Computed values

crystal	space group	case	expt.	theory	remark	volume per atom [Å3/atom]
tetragonal Pb2CdSeTe2	I4/mmm	-	-	LDA	-	29.1
Hf	Im-3m	-	Hf (P63/mmc): volume 22.38 Å³/atom (diffraction)	GGA-PBEsol	-	21.4
monoclinic WSeS	C2/m	ordered C2/m structure with 65% unlike-atom pairs	-	PET-OMAD-S+D3(BJ) (machine-learned potential)	-	17.8
monoclinic NaAlCr2O8	C2/m	-	-	SevenNet-l3i5 (machine-learned potential)	-	13.6
tetragonal Au4InSn2Sb	I4/mmm	-	-	r²SCAN	-	23.0
rhombohedral Cd3Zn2Se3Te2	R3m	at 4 GPa	-	SevenNet-0 (machine-learned potential)	-	22.5
tetragonal GdPtPO	P4/nmm	-	-	SevenNet-0 (machine-learned potential)	doubtful: it relaxed to a cell whose proportions differ from the given one's by over 8%	17.4
cubic Mn6FeInO2	Fm-3m	-3.6% equibiaxial strain in (001)	-	SevenNet-0 (machine-learned potential)	-	15.9
1T-TiSe2	P-3m1	at 0.5 GPa	TiSe2 (P-3m1) at ambient pressure: volume 21.60 Å³/atom (diffraction)	rVV10	-	22.2
tetragonal LaOs2Ge2	I4/mmm	-	-	HSE	-	18.7
monoclinic K2AlGaSe4	C2	ordered C2 structure with 100% unlike-atom pairs	-	GGA-PBEsol	-	29.3
tetragonal LaCoGe3	I4mm	+1% equibiaxial strain in (001)	unstrained LaCoGe3 (I4mm): volume 18.67 Å³/atom (diffraction)	r²SCAN	-	18.8
orthorhombic Fe4CoMn3B4	Amm2	-	-	GGA-PBEsol	-	8.5
orthorhombic Li2SnO3	Cmc2_1	-	-	r²SCAN	-	11.9
hexagonal Ru3Ge	P6_3/mmc	-	-	r²SCAN	-	13.7
tetragonal Cr8Al	I4/mmm	+0.5% [001] uniaxial strain	-	PET-OMat-S (machine-learned potential)	-	11.9
KNaAl2Ge2	P4mm	at 8 GPa	-	r²SCAN	-	20.1
trigonal Y2S2Te	P-3m1	-	-	GGA-PBEsol	-	25.6
LuPd2Sb	Fm-3m	-	-	HSE	-	18.8
MnP-type PdSi	Pnma	at 1.5 GPa	PdSi (Pnma) at ambient pressure: volume 14.51 Å³/atom (diffraction)	GGA-PBEsol	-	14.4
rhombohedral Zn3V2O8	R-3m	+2% equibiaxial strain in (0001)	-	r²SCAN	-	11.3
ZrAl3-type MnPd3	-	-2% equibiaxial strain in (100)	unstrained MnPd3 (I4/mmm): volume 14.83 Å³/atom (diffraction)	r²SCAN	-	14.8
TiMoCo6	P-6m2	-	-	MACE-MPA-0 (machine-learned potential)	-	11.6
orthorhombic LiCuZnHfS4	P222	+1% [010] uniaxial strain	-	PET-MAD-S 1.6 (machine-learned potential)	-	20.4
rhombohedral VMoBr6	R-3	-	-	HSE	-	26.6
orthorhombic MgGa2Te4	Ama2	-	-	r²SCAN	-	32.7
Sb4SSe5	C2/m	-1.2% biaxial strain in the (001) plane	-	PET-MAD-S 1.6 (machine-learned potential)	-	28.4
monoclinic VPtSe3Te	Cm	-	-	rev-vdW-DF2	-	21.9
tetragonal BeCu2GeS4	I-4	-	-	SOGGA	-	16.6
tetragonal Rb5AgO2Te	P4/mmm	-	-	r²SCAN	-	34.2
tetragonal In3GaAs3Sb	P4/mmm	-	-	GGA-PBEsol	-	23.2
orthorhombic Ag3Sn	Imm2	-	Ag3Sn (Pmmn): volume 18.49 Å³/atom (diffraction)	r²SCAN	-	19.0